DFT results

orthorhombic InSc3O2 (space group Pmmn); r2SCAN meta-GGA; bulk modulus 80 GPa
monoclinic SnBa2Te3 (space group C2/m); r2SCAN+rVV10; density 5.44 g/cm³; energy above competing phases 61 meV/atom; cohesive energy 4.01 eV/atom
A15 AlMo3, (2 1 1) face; r2SCAN meta-GGA; work function 4.26 eV
ZrTa4N (space group I4/mmm), spin-orbit: if heavy; Ziman's formula (on r2SCAN's electron-phonon coupling, with PBEsol's spin-orbit correction); rise of the phonon-limited resistivity with temperature at 300 K in r2SCAN, with any correction for spin-orbit coupling 0.362 % per K
orthorhombic In3Ce2Ge3 (space group Pmmm); r2SCAN meta-GGA; largest atomic moment 0.80 μB; magnetisation 0.00 T; size of the spin polarisation at Fermi level 0.00 %; lead of parallel spins over the best other order -8 meV per magnetic atom
tetragonal Rh2TeO6 (space group P4_2/mnm); r2SCAN+U; calculated least direct gap 0.27 eV
CrVO4-type VPO4 (space group Cmcm); r2SCAN+U; density 3.75 g/cm³; energy above competing phases -46 meV/atom
tetragonal MnMgTe2 (space group P-4m2); r2SCAN meta-GGA; calculated band gap 2.53 eV
Ca2MgPd2 (space group Immm), wavelength: 633, thickness: 10; PBEsol, from the optical spectrum; plasma energy of the free electrons 4.98 eV
tetragonal PdLi2H2 (space group I4/mmm); r2SCAN meta-GGA; density 4.15 g/cm³; energy above competing phases -26 meV/atom; cohesive energy 2.85 eV/atom; states at Fermi level 0.07 per eV per atom
monoclinic TaScSr2O6 (space group P2_1/c); G₀W₀@r2SCAN (with r2SCAN's spin-orbit coupling added); calculated least direct gap by G0W0 with spin-orbit coupling 5.77 eV; calculated excess of the least direct gap over the band gap by G0W0 with spin-orbit coupling 0.03 eV
hexagonal Sc2AsSe (space group P6_3/mmc); r2SCAN+rVV10; magnetic moment 0.00 μB per atom
hexagonal Pd2Sr3P3 (space group P-62m); r2SCAN meta-GGA; width of the clear window above the lowest plasmon 0.00 eV; width of the hyperbolic range of photon energy 0.58 eV; chroma C* 12; lightness L* 61; redness a* -7; yellowness b* -9
NbSb (space group Cmcm); r2SCAN meta-GGA; magnetic moment 0.00 μB per atom
cubic Cu3Y3Sb4 (space group I-43d); HSE06 hybrid DFT; lattice thermal conductivity along a at 300 K by the Boltzmann equation in HSE06 2.54 W/(m K); lattice thermal conductivity along b at 300 K by the Boltzmann equation in HSE06 2.54 W/(m K); lattice thermal conductivity along c at 300 K by the Boltzmann equation in HSE06 2.54 W/(m K); free path beyond which half of the heat is carried at 300 K by the Boltzmann equation in HSE06 26.5 nm; mean lattice thermal conductivity with one isotope of each element at 300 K by the Boltzmann equation in HSE06 2.56 W/(m K); share of the heat-carrying phonons' scattering that is by four-phonon collisions at 300 K by the Boltzmann equation in HSE06 5.5 %; vs experiment: thermal conductivity 3.8 W/(m K) (300 K, less the electrons' part)
famatinite-type In0.25Ga0.75P; HSE06 hybrid DFT; calculated least direct gap 2.23 eV
triclinic Sr2Li2Ge5O13 (space group P-1), temperature: 300; r2SCAN meta-GGA; lattice thermal conductivity along c at 300 K by the Boltzmann equation in r2SCAN 1.59 W/(m K)
wolframite-type MoMnO4 (space group P2/c); a symmetry test for piezoelectricity; largest harvesting figure e31,f²/ε 0.0 GPa; hydrostatic piezoelectric coefficient 0.0 pC/N; largest piezoelectric shear coefficient 0.0 pC/N; largest coupling of a shear thickness vibration 0.0 %
Ba2ZnGe2O7 (space group P-421m); HSE06 hybrid DFT; calculated least direct gap 5.16 eV; calculated band gap with spin-orbit coupling 5.04 eV
TiGeO4 (space group Cmmm), (310) surface; r2SCAN+rVV10; surface energy 1.38 J/m²
monoclinic MoZnO4 (space group P2/c), element: O, site: O2; the Bethe-Salpeter equation for an X-ray absorption spectrum (on r2SCAN's bands) (remark: at one of O's 2 sites); cross-section at the first peak of the O K edge by the Bethe-Salpeter equation 1.93 Mb
Hg(OH)F (space group P212121); perturbation theory (r2SCAN); electronic permittivity, as AMSET was given it 3.5
rhombohedral Ni4SrO8 (space group R-3m); r2SCAN+U; bulk modulus 102 GPa
cubic Sc3CaAsSe3 (space group Pm-3m); DFT (PBEsol); shear modulus 52 GPa; Young's modulus 128 GPa